{"formula": "Cu2Ta2P3Cl3", "sg": "Amm2", "xc": "PBEsol", "volume [Å³ per atom]": 17.3}
{"formula": "rhombohedral ScFe3O6", "sg": "No. 146", "xc": "CHGNet 0.3.0 (machine-learned potential)", "shear modulus (Hill average) [GPa]": 51.04, "Young's modulus (Hill average) [GPa]": 136.4, "elastic constant C11 [GPa]": 219.8, "elastic constant C12 [GPa]": 119.1, "elastic constant C13 [GPa]": 98.69, "elastic constant C33 [GPa]": 183.8}
{"formula": "Se", "sg": "C2/m", "case": "at 1 GPa", "xc": "r²SCAN", "remark": "doubtful", "density of states within about 0.2 eV of the Fermi level [states/eV per atom]": 0.126}
{"formula": "rhombohedral Co3PdSi4", "sg": "No. 146", "case": "biaxially strained by +1% in the (10-10) plane", "xc": "PBE", "density of states within about 0.2 eV of the Fermi level [states/eV per atom]": 0.429}
{"formula": "cubic aluminum nitride", "sg": "No. 216", "xc": "PBE", "volume [Å³ per atom]": 10.7, "experimental value": "AlN (P63mc): volume = 10.43 Å³/atom (diffraction)"}
{"formula": "orthorhombic AuAg2Bi2", "sg": "No. 64", "case": "(100) plane strained biaxially by +2.4%, remaining dimensions unchanged", "xc": "RPBE", "remark": "doubtful", "density of states within about 0.2 eV of the Fermi level [states/eV per atom]": 0.431}
{"formula": "Nb", "sg": "Im-3m", "xc": "r²SCAN", "bulk modulus [GPa]": 179, "experimental value": "bulk modulus = 171.62 GPa (298 K)"}
{"formula": "HfZrTe2Se2", "case": "sheet, -0.8% biaxial strain in its plane", "xc": "HSE06", "remark": "doubtful: the step to a band edge, which was taken from another method's bands, may not hold here", "work function [eV]": 4.95}
{"formula": "hexagonal Hf3Al3C5", "sg": "No. 194", "case": "biaxially strained by +2% in the (0001) plane", "xc": "PBEsol", "density of states within about 0.4 eV of the Fermi level [states/eV per atom]": 0.088, "energy relative to the unstrained cell [meV/atom]": 14.49, "mean in-plane stress, positive in tension [GPa]": 9.555}
{"formula": "Ga3Al3P2As4", "sg": "P3m1", "case": "+2.25% shear strain between [1-100] and [0001]", "xc": "GLLB-SC", "remark": "doubtful", "electron effective mass [electron masses]": 0.13}
{"formula": "monoclinic Zr4Ti3N7", "sg": "No. 12", "case": "biaxially strained by +1% in the (001) plane", "xc": "PBEsol", "density of states within about 0.4 eV of the Fermi level [states/eV per atom]": 0.377, "energy relative to the unstrained cell [meV/atom]": 3.363, "mean in-plane stress, positive in tension [GPa]": 5.005}
{"formula": "tetragonal Na2Zn2CSe", "sg": "No. 99", "case": "uniaxial [001] strain of -1.2%", "xc": "RPBE+D3", "hole mass (harmonic mean over directions) [m_e]": 0.807}
{"formula": "rhombohedral MgScGaO4", "sg": "No. 160", "case": "uniaxial [0001] strain of +1.5%", "xc": "PBE", "electron effective mass [electron masses]": 0.41}
{"formula": "monoclinic PdZnP4", "sg": "No. 7", "case": "uniaxial strain ∥ [001]: -3%, transverse dimensions constant", "xc": "PBEsol", "mean distance to the nearest neighbour [Å]": 2.232, "shortest distance from P to its first shell of neighbours [Å]": 2.185, "longest distance from P to its first shell of neighbours [Å]": 2.405}
{"formula": "monoclinic lanthanum niobate", "sg": "No. 4", "xc": "PBEsol", "volume [Å³ per atom]": 12.9, "experimental value": "LaNbO4 (C2/c): volume = 13.85 Å³/atom (diffraction)"}
{"formula": "calcite-type indium orthoborate", "case": "biaxially strained by -1.5% in the (0001) plane", "xc": "revPBE+SOC", "calculated smallest direct gap [eV]": 3.610}
{"formula": "monoclinic TaVO5", "sg": "No. 11", "case": "(001) plane strained biaxially by +2.4%, remaining dimensions unchanged", "xc": "PBEsol", "electron effective mass [electron masses]": 2.53}
{"formula": "monoclinic Sb4S2TeSeI4", "sg": "No. 6", "case": "[010]–[100] shear strain: +1.2%", "xc": "PET-MAD-S 1.6+D3(BJ) (machine-learned potential)", "energy relative to the unstrained cell [meV/atom]": 0.078, "shear stress [GPa]": 0.076}
{"formula": "Mo2S3Se", "case": "isolated sheet, -1.2% equibiaxial in-plane strain", "xc": "MS2", "remark": "doubtful", "electron affinity [eV]": 4.41}
{"formula": "rhombohedral CrFeO3", "sg": "No. 161", "xc": "PBE", "volume [Å³ per atom]": 9.9}
{"formula": "trigonal InGaAlAs3", "sg": "No. 156", "xc": "SevenNet-0 (machine-learned potential)", "bulk modulus [GPa]": 53}
{"formula": "ScCu2InO4", "sg": "P-3m1", "case": "-3% biaxial strain in the (0001) plane", "xc": "LDA", "remark": "doubtful", "hole mass (harmonic mean over directions) [m_e]": 1.068}
{"formula": "rutile MoO2", "sg": "P42/mnm", "xc": "PBEsol", "volume [Å³ per atom]": 10.8, "experimental value": "volume = 11.02 Å³/atom (diffraction)"}
{"formula": "monoclinic Sn4S5SeTe2", "sg": "No. 8", "xc": "PBEsol", "remark": "doubtful: the average over energy may be far from the value at the Fermi level itself, and can even change the other way", "density of states within about 0.4 eV of the Fermi level [states/eV per atom]": 0.185}
{"formula": "hexagonal chromium mononitride", "sg": "No. 187", "xc": "PBEsol", "remark": "without LO-TO splitting", "highest zone-center phonon [cm⁻¹]": 605, "experimental value": "CrN (Fm-3m): highest zone-centre phonon = 403 cm⁻¹ (film, 300 K, far-infrared ellipsometry)"}
{"formula": "monoclinic Si6Ge3CSn2", "sg": "No. 8", "case": "biaxially strained by -1.5% in the (001) plane", "xc": "PBE", "density of states within about 0.4 eV of the Fermi level [states/eV per atom]": 0.139, "energy relative to the unstrained cell [meV/atom]": 4.332, "mean in-plane stress, positive in tension [GPa]": -1.941}
{"formula": "rhombohedral Zr2PO", "sg": "No. 166", "case": "external pressure of 7.5 GPa", "xc": "PBEsol", "lattice constant a [Å]": 3.415, "lattice constant c [Å]": 16.89, "density [g/cm³]": 6.700, "mean distance to the nearest neighbour [Å]": 2.368, "mean distance from the P site to its 6 nearest neighbours [Å]": 2.549}
{"formula": "monoclinic CdSnGe2O7", "sg": "No. 5", "case": "uniaxial [100] strain of -1%", "xc": "PBEsol", "calculated smallest direct gap [eV]": 1.970}
{"formula": "cubic calcium titanium oxide", "xc": "LDA", "volume [Å³ per atom]": 11.0, "experimental value": "CaTiO3 (Pnma): volume = 11.18 Å³/atom (diffraction)"}
{"formula": "orthorhombic GeMoAs2F4", "sg": "No. 38", "xc": "PBE+D3(BJ)", "hole mass (harmonic mean over directions) [m_e]": 1.717}
{"formula": "hexagonal titanium orthosilicate", "sg": "No. 187", "case": "uniaxial [1-100] strain of +2%", "xc": "HSEsol", "calculated smallest direct gap [eV]": 5.756}
{"formula": "PbMgSSe", "sg": "P4/mmm", "xc": "PBEsol", "elastic constant C44 [GPa]": 23.63, "Poisson's ratio (Hill average)": 0.258, "longitudinal speed of sound in a polycrystal [km/s]": 4.213, "transverse speed of sound in a polycrystal [km/s]": 2.405, "elastic Debye temperature [K]": 276.8}